Computed values

C-type lutetium pyrosilicate, +1% biaxial strain parallel to (001)
functional: PBE
V/N: 13 Å^3/atom
measured: unstrained Lu2Si2O7 (C2/m): volume 12.51 Å³/atom (293 K, diffraction)

ordered Hf0.5Ti0.5N (No. 187), -1% biaxial strain parallel to (11-20)
functional: MACE-MPA-0 (machine-learned potential)
V/N: 10 Å^3/atom

PbSn2Se3 (P-3m1)
functional: PBEsol
V/N: 27 Å^3/atom

GaBAs2 (P-4m2)
functional: PBEsol
V/N: 18 Å^3/atom